Computed values

At the DFT-HSE06 level, rhombohedral Zn2SeTe (R3m, #160) (+1% biaxial strain parallel to (0001)) shows a theoretical direct band gap of 1.528 eV. As measured, unstrained ZnSe0.5Te0.5 (alloy, F-43m) has a band gap of 2.12 eV.

According to DFT-PBEsol, hexagonal NaBeSb (P-6m2, #187) has an elastic tensor component C44 of 5.21 GPa and a Hill-averaged Poisson ratio of 0.274.

According to DFT-PBEsol, orthorhombic HgZnO2 (C222, #21) has a minimum optical phonon frequency ω_min at the Γ point (imaginary modes negative) of 18.86 cm-1.

According to DFT-PBEsol, tetragonal YZn2Ge (P4/mmm, #123) (+1.6% biaxial strain parallel to (001)) has a minimum optical phonon frequency ω_min at the Γ point (imaginary modes negative) of 58.18 cm-1.

According to sX-LDA, L12 Pt3Pb (Pm-3m, #221) has a DOS within ~0.2 eV of EF of 0.138 states/eV per atom.

According to vdW-DF-cx, monoclinic Ca3MgC6 (Pm, #6) (remark: doubtful: it includes the strain energy of another functional's geometry) has an enthalpy of formation of 0.0 eV per atom.

According to MS0, fcc copper (+2% [001] uniaxial strain) has a DOS within ~0.2 eV of EF of 0.291 states/eV per atom, an avg. Fermi velocity vF of 11.09 10⁵ m/s, a direction-averaged Drude plasma frequency of 9.223 eV, a ħω_p,ab of 9.213 eV, a c-axis Drude plasma frequency of 9.241 eV and a directionally averaged resistivity–mean free path product of 6.461 10⁻¹⁶ Ω m². Measurements on unstrained Cu (Fm-3m) find a plasma energy of 8.8 eV (Drude fit to optical data) and a plasma energy of 8.4 eV (300 K, infrared Drude fit).

According to TM, fluorite-type Al2Cu (Fm-3m, #225) has an enthalpy of formation of -0.1 eV per atom. As measured, Al2Cu (I4/mcm) has a formation enthalpy of -9.75 kcal/mol (298 K).

According to DFT-PBEsol, rhombohedral Cu2InN (R-3m, #166) (remark: without LO-TO splitting) has a top zone-centre optical mode of 339 cm-1.

At the r2SCAN+rVV10 level, rhombohedral Y2PdZnO6 (R-3, #148) shows an atomic volume of 11 A^3/atom.

At the rev-vdW-DF2 level, rhombohedral In2Al2As3Sb (R3m, #160) shows an atomic volume of 28 A^3/atom.

According to DFT-r2SCAN, orthorhombic HfMoZrCN2 (Cmcm, #63) (under an applied pressure of 4 GPa) has a DOS within ~0.4 eV of EF of 0.525 states/eV per atom.

According to PET-OMat-S (machine-learned potential), cubic Al4P3N (Pm-3m, #221) has a B0 of 122 GPa.

According to TPSS, CaScTeSe (R3m) (remark: doubtful: it includes the strain energy of another functional's geometry) has an enthalpy of formation of -1.7 eV per atom.

According to PBEsol+DMFT, monoclinic Fe2GaC (C2/m, #12) (remark: not the ground state) has a largest screened d-shell local moment in the paramagnetic phase of 0.698 μ_B, a largest equal-time local magnetic moment of any d shell of 1.837 μ_B and an effective mass enhancement of 2.085.

According to LDA+U, monoclinic lanthanum dititanate (C2/m, #12) has a direction-averaged hole mass mh (harmonic mean) of 1.521 m_e.

At the SevenNet-l3i5 (machine-learned potential) level, tetragonal WNi3 (I4/mmm, #139) (remark: without LO-TO splitting) shows a top zone-centre optical mode of 241 cm-1.

According to TM, CsRbCd2P2 (P-3m1) has an enthalpy of formation of -0.3 eV per atom.

According to DFT-PBEsol, monoclinic NaF2 (C2/m, #12) has a ⟨dNN⟩ (Na site, 5-fold coordination) of 2.340 Å.

According to GFN1-xTB (tight binding), In3AlP2As2 (P3m1) (-4.5% uniaxial strain along [1-100], other dimensions held) has a total energy per atom referenced to zero strain of 12.55 meV/atom and a uniaxial stress σ (positive in tension) of -2.886 GPa.

At the DFT-PBEsol level, tetragonal ZrHfPt (P4/nmm, #129) (at the lattice parameters of ZrTiPt) (remark: doubtful) shows a DOS within ~0.2 eV of EF of 0.477 states/eV per atom.

According to SOGGA11, tetragonal germanium diselenide (P4_2/mnm, #136) has an atomic volume of 24 A^3/atom.

At the DFT-r2SCAN level, In2Ga3Sb5 (R3m) shows an atomic volume of 31 A^3/atom.

At the DFT-r2SCAN level, pyrochlore calcium pyrotantalate (-1.5% [111] uniaxial strain) shows an a-axis length of 10.40 Å, a theoretical density of 6.540 g/cm^3, a mean NN distance of 2.043 Å, a min. O–1NN distance of 1.958 Å, a longest O–neighbour distance in the first coordination sphere of 2.257 Å and a ⟨ε⊥⟩ of 0.324 %. Measurements on unstrained Ca2Ta2O7 (pyrochlore, Fd-3m) find a = 10.42 Å.